Computed values

crystal	system	experimental value	theory	ionization energy [eV]
bronze-phase titania	(001) facet, 18.8 Å film	TiO2 (P42/mnm): ionisation energy = 7.36 eV (single crystal, (001) face, photoelectron spectroscopy)	DFT-PBEsol	6.96